Simulation summary

A cadmium dopant on an aluminum site in Ag₄Cu₃Al in P3m1 (site fraction 1/4) was studied in DFT (r2SCAN), where its lattice parameter along the a axis equals 2.821 angstrom, its lattice parameter c equals 17.66 angstrom, its ⟨d_NN⟩ (dopant site, 12-fold coordination) equals 2.851 angstrom and its change in average atomic volume equals 1.149 %.

K substituting for Cs (8-fold site) in Cs3CdH5 in I4/mcm (1 in 24) was studied in DFT (r2SCAN), where its lattice parameter along the a axis equals 8.347 angstrom, its lattice parameter c equals 12.66 angstrom, its ⟨d_NN⟩ (dopant site, 8-fold coordination) equals 3.072 angstrom and its change in average atomic volume equals -1.022 %.

Within DFT (r2SCAN), Ag2ZnSiO4 in Pc is found to have a lattice parameter along the a axis of 5.474 angstrom, a b-axis length of 5.447 angstrom and a lattice parameter c of 8.782 angstrom. Experimentally, it has a = 5.42 Å (powder X-ray diffraction, on the paper's own axes).

Within DFT (r2SCAN), a hafnium dopant on a tin site in Sr₂SnO₄ in P4₂/ncm (site fraction 1/4) is found to have a lattice parameter along the a axis of 5.779 angstrom, a lattice parameter c of 12.54 angstrom, a ⟨d_NN⟩ (dopant site, 6-fold coordination) of 2.068 angstrom and a change in average atomic volume of 0.514 %.